| formula | space group | case | method | remark | result | experimental value |
|---|---|---|---|---|---|---|
| Ti3Ni4Ge2Si2 | C2/m | - | r²SCAN+rVV10 | - | computed HOMO-LUMO energy gap ΔEHL 0.000 eV | - |
| CuHg2GaTe4 | I-4 | neutral Cu interstitial, 32-atom cell | AM05 | - | computed HOMO-LUMO energy gap ΔEHL 0.000 eV | - |
| MoW11S6Te18 | P31m | - | rVV10 | - | computed HOMO-LUMO energy gap ΔEHL 0.000 eV | - |
| Si | Ia-3 | Cd substituting for Si, 1 in 64 | r²SCAN+rVV10+SOC | - | computed HOMO-LUMO energy gap ΔEHL 0.000 eV | - |
| HgZnTe2 | No. 31 | substitutional selenium impurity at the tellurium site (next to 3 Hg and 1 Zn), 1 in 16 | PBEsol | - | computed HOMO-LUMO energy gap ΔEHL 0.041 eV | - |
| InGa6As4Sb3 | P1 | neutral Sb-on-Ga antisite (site 2 of 6), 28-atom cell | optB88-vdW | - | computed HOMO-LUMO energy gap ΔEHL 0.000 eV | - |
| 2H β-CuCNS | - | substitutional niobium impurity at the copper site, 1 in 8 | DD-r²SCANH | - | computed HOMO-LUMO energy gap ΔEHL 1.962 eV | - |
| Cu2Te2O5Cl2 | No. 81 | - | HSEsol | not the ground state | computed HOMO-LUMO energy gap ΔEHL 2.985 eV; maximum atom-resolved spin moment 0.724 Bohr magnetons | ordered moment = 0.88 μB (single crystal, for Cu, 2 K, single-crystal neutron diffraction with polarimetry) |
| In2Ga4AsSb5 | No. 156 | substitutional bismuth impurity at the antimony site (site 3 of 5), 1 in 15 | AM05 | - | computed HOMO-LUMO energy gap ΔEHL 0.000 eV | - |
| GeSi15 | No. 25 | neutral silicon vacancy defect (site 3 of 11), 32-atom cell | HSE06 | - | computed HOMO-LUMO energy gap ΔEHL 0.000 eV | - |
| beta-MgMoO4 | C2/m | Ta substituting for Mg (site 2 of 2), 1 in 4 | DD-r²SCANH | - | computed HOMO-LUMO energy gap ΔEHL 3.126 eV; net spin magnetic moment per cell 3 Bohr magnetons; maximum atom-resolved spin moment 0.792 Bohr magnetons | - |
| ZrTi2O6 | C2 | neutral O vacancy (site 2 of 3), 36-atom cell | evGW@r²SCAN | - | computed HOMO-LUMO energy gap ΔEHL 4.476 eV | - |
| YCd2BiO6 | No. 146 | - | HSE06 | - | computed HOMO-LUMO energy gap ΔEHL 2.581 eV | - |
| Cd2HgSe3 | No. 119 | - | vdW-DF-cx | - | computed HOMO-LUMO energy gap ΔEHL 0.000 eV | - |
| HgZn3Se4 | P3m1 | Ag substituting for Hg, 1 in 4 | r²SCANh | - | computed HOMO-LUMO energy gap ΔEHL 0.000 eV | - |
| Sb4Te3 | C2/m | - | HISS | - | computed HOMO-LUMO energy gap ΔEHL 0.066 eV | - |
| HfMoSb4 | No. 8 | neutral molybdenum antisite on the hafnium site, 48-atom cell | r²SCAN | - | computed HOMO-LUMO energy gap ΔEHL 0.000 eV | - |
| kesterite Cu2ZnSnSe4 | No. 82 | substitutional arsenic impurity at the tin site, 1 in 5 | HSE06 | - | computed HOMO-LUMO energy gap ΔEHL 0.170 eV; net spin magnetic moment per cell 1 Bohr magnetons; maximum atom-resolved spin moment 0.122 Bohr magnetons | - |
| SnGe3Si12 | P1 | neutral Si vacancy (site 2 of 12), 48-atom cell | HSE06 | doubtful: a hybrid seldom loses a moment, so this one has probably kept a false state from its start | computed HOMO-LUMO energy gap ΔEHL 0.000 eV; net spin magnetic moment per cell 0.024 Bohr magnetons; maximum atom-resolved spin moment 0.046 Bohr magnetons | - |
| Li6CuB4O10 | No. 1 | neutral copper antisite on the boron site (site 2 of 4), 42-atom cell | HSE06 | - | computed HOMO-LUMO energy gap ΔEHL 2.570 eV; net spin magnetic moment per cell 2 Bohr magnetons; maximum atom-resolved spin moment 0.754 Bohr magnetons | - |
| 4H-Ge | P63/mmc | Cl substituting for Ge (site 2 of 2), 1 in 72 | r²SCAN+rVV10 | - | computed HOMO-LUMO energy gap ΔEHL 0.000 eV | - |
| P2WO8 | No. 12 | substitutional silicon impurity at the phosphorus site (site 2 of 2), 1 in 8 | GW (G₀W₀@r²SCAN) | - | computed HOMO-LUMO energy gap ΔEHL 3.137 eV | - |
| Ti4PdS8 | No. 216 | neutral palladium vacancy defect, 52-atom cell | HSE06 | - | computed HOMO-LUMO energy gap ΔEHL 0.000 eV | - |
| Bi4Sb2Se4Te5 | No. 1 | substitutional silicon impurity at the antimony site (next to 4 Se and 2 Te), 1 in 4 | HSE06+D3(BJ) | - | computed HOMO-LUMO energy gap ΔEHL 0.000 eV | - |
| Ti3Si4C7 | No. 160 | substitutional germanium impurity at the carbon site (site 3 of 7), 14.3% Ge | r²SCAN+D3(BJ)-ATM+SOC | - | computed HOMO-LUMO energy gap ΔEHL 0.000 eV | - |
| Ga6As5Sb | No. 156 | neutral oxygen in an interstitial position, 36-atom cell | LDA | - | computed HOMO-LUMO energy gap ΔEHL 0.000 eV | - |
| YbMnSb2 | P4/nmm | Pb substituting for Sb (8-fold site), 1 in 16 | HSE06 | 4f levels left out | computed HOMO-LUMO energy gap ΔEHL 0.000 eV | - |
| CdC2O4 | P21/c | P substituting for C, 1 in 8 | HISS | - | computed HOMO-LUMO energy gap ΔEHL 2.910 eV; net spin magnetic moment per cell 1 Bohr magnetons; maximum atom-resolved spin moment 0.182 Bohr magnetons | - |
| Pb3SnSe4 | Cmmm | Bi substituting for Pb (site 2 of 2), 8.33% Bi | optB86b-vdW | - | computed HOMO-LUMO energy gap ΔEHL 0.000 eV | - |
| Pb3O4 | No. 135 | substitutional rhodium impurity at the lead site (6-fold site), 1 in 12 | HSE06 | - | computed HOMO-LUMO energy gap ΔEHL 1.212 eV; net spin magnetic moment per cell 1 Bohr magnetons; maximum atom-resolved spin moment 0.661 Bohr magnetons | - |
| ilmenite-type CuVO3 | No. 148 | substitutional lead impurity at the vanadium site, 1 in 8 | PBEsol | - | computed HOMO-LUMO energy gap ΔEHL 0.000 eV | - |
| Ga5AlNP5 | Pm | Zn substituting for Ga (site 4 of 5), 1 in 10 | HSE06 | - | computed HOMO-LUMO energy gap ΔEHL 0.000 eV | - |